DFT results

crystal  symmetry  system  method  remark  calculated band gap [eV]  lab value
ScInGa2O6  R3, rhombohedral  -  GW (G0W0@PBE)  -  3.99  -
Bi4Sb2Te5Se  P3m1, trigonal  -  HSE06+D3(BJ)  doubtful: the gap is so narrow that the bands may be crossed or inverted  0.06  -
CdZn5Se6  P3m1, trigonal  -  r²SCAN+rVV10  -  1.46  CdZn5Se6 (alloy, F-43m): band gap 2.43 eV (295 K, free-exciton photoluminescence)
MoCrO5S  Pm, monoclinic  -1.5% biaxial strain in the (001) plane  HSEsol  -  2.14  -
In2GaAlO6  Cm  -3% uniaxial strain along [010]  DFT-PBE  -  1.45  -
Mg2SSe  P4/mmm, tetragonal  +1.5% uniaxial strain along [110]  GW (G0W0@PBE)  -  3.40  -
Mg4As2S  P3m1, trigonal  P3m1 order with 25% unlike pairs  DFT-r2SCAN  -  0.00  -
YGa2AlN4  P2/m, monoclinic  on the lattice of YSc2AlN4  DFT (LDA)  -  0.95  -
Li2AsBiO6  R3, rhombohedral  -  DFT-HSE06  -  3.11  -
LiBSiO4  I-4  -  HSE06@PBE  -  8.31  -
Cd5Se2Te3  I-4m2  +3.6% shear strain between [110] and [001]  RPBE  -  0.65  unstrained CdSe0.4Te0.6 (alloy): band gap 1.32 eV (minimum of gap versus composition)
NbMo2  I4/mmm, tetragonal  -  revTPSS  -  0.00  -
orthorhombic YAlO3  -  +1% uniaxial strain along [001]  DFT-PBEsol  -  5.57  -
Zr2PbSiO8  I-4m2, tetragonal  +2.4% uniaxial strain along [001], other dimensions held  DFT-PBEsol  -  1.91  -
sphalerite (ZnS)  -  -  DFT-r2SCAN  -  2.52  band gap 3.8 eV (zincblende, direct)
HfTiSiGe  Pm, monoclinic  -3% biaxial strain in the (001) plane  PW91  -  0.00  -
MoWO5  I4mm, tetragonal  -  SCAN  -  0.00  -
NbPBr  P-6m2  +1.5% biaxial strain in the (0001) plane  PBE+D3(BJ)  -  0.00  -
Ge9Si5  R3m, rhombohedral  +1.6% biaxial strain in the (0001) plane  DFT-PBE  -  0.19  -
La2PbSnO6  R-3, rhombohedral  +2% biaxial strain in the (0001) plane  DFT-HSE06  -  3.33  -
GeSi2N4  P2_1/m, monoclinic  +0.8% uniaxial strain along [010]  HSE06@PBE  -  5.13  -
MgO  Fm-3m, cubic  -  HSEsol  -  6.11  band gap 7.8 eV (magnesia)
In2GaAlN4  I-4, tetragonal  -  WC  -  0.94  -
1T-SnSe2  P-3m1, trigonal  +2.25% uniaxial strain along [11-20]  DFT-HSE06  -  0.66  unstrained SnSe2 (1T layered hexagonal (trigonal), P-3m1): band gap 1.0 eV (optical absorption)